Calculated properties

| Compound | Symmetry | Case | observed | Functional | Remark | Volume [Å³/atom] |
|---|---|---|---|---|---|---|
| Mn2CuAl2Ga | I4/mmm | - | - | GGA-PBEsol | - | 13 |
| V3Si5C8 | P3m1 | - | - | GGA-PBEsol | - | 11 |
| Ba4GeTeIBr | P2/m | - | - | vdW-DF2 | - | 46 |
| BaPdSe2O6 | C2/c | - | - | r²SCAN | - | 17 |
| VMn2Si | P4/mmm | - | - | r²SCAN | doubtful | 11 |
| Mn3Si4 | I4/mmm | spins alternating (100) planes | - | GGA-PBEsol | - | 11 |
| MgRuIn | Amm2 | - | - | r2SCAN+D3(BJ)-ATM | - | 17 |
| sulvanite Cu3NbS4 | P-43m | - | volume 20.80 Å³/atom (294 K, diffraction) | PET-MAD-S 1.6 (machine-learned potential) | - | 21 |
| La4CuO7 | C2/m | at 20 GPa | - | PET-OMat-S (machine-learned potential) | - | 13 |
| Cr3Mo3Si2 | R-3 | at 5 GPa | - | OFR2 | - | 13 |
| wolframite-type InNbO4 | - | -1% biaxial strain in the (001) plane | unstrained InNbO4 (P2/c): volume 11.96 Å³/atom (diffraction) | GGA-PBEsol | - | 12 |
| PdCu8 | I4/mmm | +2.4% uniaxial strain along [001] | - | PET-OMAD-S (machine-learned potential) | - | 12 |
| SrPd2AsP3 | Imm2 | +0.8% biaxial strain in the (010) plane | - | HSE12s | - | 20 |
| YPdAl5 | P4/mmm | - | - | BLYP | - | 20 |
| Cs3NbO4 | Imm2 | +0.75% biaxial strain in the (001) plane | - | HSE | - | 27 |
| BaSrAgBi | F-43m | +1% biaxial strain in the (111) plane | - | AM05 | - | 35 |
| inverse trirutile WV2O6 | - | -1.5% uniaxial strain along [100] | unstrained WV2O6 (P42/mnm): volume 10.54 Å³/atom (diffraction) | GGA-PBEsol | - | 10 |
| CdHfF6 | P4/mmm | P4/mmm order with 67% unlike pairs | - | GGA-PBEsol | - | 19 |
| U2IrC2 | I4/mmm | - | volume 15.12 Å³/atom (diffraction) | GGA-PBEsol | - | 15 |
| Au3Ag4 | Immm | +2.25% uniaxial strain along [100] | - | EAM (force field) | - | 17 |
| Fe2V2O7 | C2/c | - | - | HSE | - | 14 |
| TaCo3 | R-3m | - | volume 12.21 Å³/atom (diffraction) | r²SCAN | - | 12 |
| Pd8Te | I4/mmm | +2.25% uniaxial strain along [110] | - | GFN1-xTB (tight binding) | - | 16 |
| α-cristobalite SiO2 | P41212 | - | volume 14.27 Å³/atom (diffraction) | rSCAN | - | 14 |
| Cd2Ta3O8 | C2/m | - | - | GGA-PBEsol | - | 13 |
| Li2PtH6 | Fm-3m | - | - | r²SCAN | - | 8 |
| CoNiAl2 | Amm2 | - | - | GGA-PBEsol | - | 12 |
| Hf3Pd2In3 | P-62m | - | - | HSE03 | - | 20 |
| Cu5Au5Sn2 | P2 | at 2.5 GPa | - | HSE | - | 16 |
| BiF3 | Fm-3m | - | volume 12.10 Å³/atom (295 K, diffraction) | GGA-PBEsol | - | 12 |
| HfZrMo2Si2 | Pmn21 | - | - | GGA-PBEsol | - | 16 |
| CoNiV2Sb4 | P-3m1 | +1.5% biaxial strain in the (0001) plane | - | GGA-PBEsol | - | 18 |